crystal	space group	system	theory	result	experimental value
Mg2BrI3	Pm	-3% uniaxial strain along [010]	MACE-MPA-0+D3(BJ) (machine-learned potential)	lowest optical phonon at the zone centre (negative if imaginary) 61.10 cm⁻¹	-
hexagonal AgCuS	P6_3/mmc, #194	-	vdW-DF2	volume 19.2 Å³/atom	AgCuS (Pmc21): volume = 17.58 Å³/atom (13 K, diffraction)